PBEsol predicts that Sn2Ge2SeTe3 in I4/mmm has a calculated band gap E_g of 0.00 eV.
v2-sregTM gives LaGaAsBi in C2221 (at 1.5 GPa) a calculated band gap E_g of 0.00 eV.
HSE06 gives RhAu5 in C2/m a calculated band gap E_g of 0.00 eV.
PBEsol gives AlB2-type zirconium diboride a calculated band gap E_g of 0.00 eV.
optB86b-vdW gives TaNb4 in C2/m a calculated band gap E_g of 0.00 eV.
HSE06 gives RaCaScBiO6 in F-43m a calculated band gap E_g of 3.72 eV.
PBEsol gives Ti12HfIn3 in Imm2 a calculated band gap E_g of 0.00 eV.
HSE06+D3(BJ) predicts that HfTaSnSe6 in Cm (at 4.5 GPa) has a calculated band gap E_g of 0.00 eV.
HSE06 gives Hf6SnBi2 in P-62m a calculated band gap E_g of 0.00 eV.
optB86b-vdW gives Ba2NiZn3Si2 in P3m1 a calculated band gap E_g of 0.00 eV.
HSE06 predicts that wurtzite InP in P63mc (-2.4% biaxial strain in the (10-10) plane) has a calculated band gap E_g of 1.58 eV. Experimentally, InP (P63mc) has a band gap of 1.42 eV (nanostructure, 300 K, photoluminescence).
HSE06+D3(BJ) gives C8H9NOTe in P-1 (at 1.5 GPa) a calculated band gap E_g of 3.36 eV.